First-principles data

At the DFT-r2SCAN level, AlMo3Nb3Pt in #146 shows a N(E) within ~0.2 eV of E_F of 1.183 states/eV per atom.

At the RPBE+D3 level, LiBr in P63/mmc shows an average volume per atom of 21.0 Å³ per atom. In experiments on LiBr (Fm-3m), the volume is 20.81 Å³/atom (diffraction).

At the DFT-PBE level, an isolated sheet of ReS2Te2W shows an avg. NN distance r_NN of 2.509 Å, an out-of-plane distance between the outermost atoms of 3.604 Å, a cell length a of 3.305 Å, a lattice constant b of 5.831 Å and a ⟨d⟩ from the Re site to its 6 NNs of 2.569 Å.

At the GFN1-xTB (tight binding) level, ordered Al0.75In0.25P in #215 (biaxial ε_∥ = +1%, (001) plane) shows a lowest zone-center optical phonon frequency (negative if imaginary) of 80.04 cm^-1.

According to DFT-r2SCAN, Ag2Al3La in #191 has a bulk modulus B of 91 GPa.

According to DFT (LDA), CoInNi in #156 (biaxial ε_∥ = +1%, (0001) plane) has a N(E) within ~0.2 eV of E_F of 1.155 states/eV per atom, an electron spin polarization in an energy window around E_F of -47.89 % and a largest on-site spin moment of 0.997 μ_B.

According to MACE-MPA-0 (machine-learned potential), BiK4O5P in #38 has a formation enthalpy of -1.62 eV per atom.

According to DFT (LDA), Al8CoLu2 in #123 has a theoretical bandgap of 0.00 eV.

According to DFT-PBEsol, Al2CCdGe in #156 has a N(E) within ~0.2 eV of E_F of 0.302 states/eV per atom.

At the DFT-PBEsol level, Al2CoCu in #225 (remark: without LO-TO splitting) shows a highest phonon wavenumber at q = 0 (without LO–TO splitting) of 331 cm^-1.

At the DFT-PBEsol level, ordered Hf0.25Ti0.75O2 in #8 (biaxial ε_∥ = +3.6%, (001) plane) shows a maximum first-shell bond length around oxygen of 2.558 Å and a strain perpendicular to the (001) plane of -3.075 %.

According to DFT (LDA), B4CoFe5Mn2 in #6 has a cell length a of 4.961 Å, a lattice constant b of 4.012 Å, a c-axis length of 4.971 Å, a calculated density of 8.245 g/cm³, an avg. NN distance r_NN of 2.075 Å and an angle β between the conventional lattice vectors a and c of 90.54 degrees.

According to DFT-r2SCAN, an isolated sheet of S2Sn (under an in-plane biaxial strain of +3%) has a strain energy E_s of 19.72 meV per atom and an average in-plane stress (tensile positive) of 2.578 N/m.

At the DFT-r2SCAN level, CaVAsO6 in Cm (+1% biaxial strain in the (001) plane, other dimensions held) (remark: doubtful) shows an electron effective mass m* of 4.73 m0.

According to rSCAN, an isolated sheet of SbScSeTe2 has an E_vac − E_VBM of 5.55 eV.

At the SevenNet-0 (machine-learned potential) level, Al3As3BSb in #46 shows an elastic Debye temperature θ_D of 311.8 K.

At the PET-OMAD-S (machine-learned potential) level, delafossite CuRhO2 in R-3m (+0.8% uniaxial strain along [1-100]) shows an average volume per atom of 11.5 Å³ per atom. Experimentally, unstrained CuRhO2 (R-3m) has a volume of 11.71 Å³/atom (diffraction).

At the Stillinger-Weber (force field) level, CdS2Te2Zn3 in #38 (atomic ordering with Ima2 symmetry) shows an average volume per atom of 25.3 Å³ per atom.

At the PBE+U level, Nb2O8TaV in #10 (biaxial ε_∥ = -1.5%, (100) plane) shows a N(E) within ~0.4 eV of E_F of 0.321 states/eV per atom, an electron spin polarization in an energy window around E_F of 10.27 % and a largest on-site spin moment of 1.923 μ_B.

According to PW91, cubic perovskite CsHgF3 in Pm-3m has a theoretical lowest direct bandgap of 2.580 eV.

At the DFT-PBE level, Ti2W5 in #69 ([100] axis strained uniaxially by -1%) shows a N(E) within ~0.2 eV of E_F of 0.840 states/eV per atom.

At the MACE-MPA-0+D3(BJ) (machine-learned potential) level, HfZr2SnO8 in I-4 shows a formation enthalpy of -3.17 eV per atom.

According to DFT-HSE06, rock-salt SrTe has a theoretical bandgap of 2.40 eV. Experiment gives SrTe (Fm-3m) a smallest direct gap of 3.6 eV (optical spectroscopy).

At the PET-OMat-S (machine-learned potential) level, AgCoInPd in #216 (under 4 GPa) shows an average volume per atom of 15.9 Å³ per atom.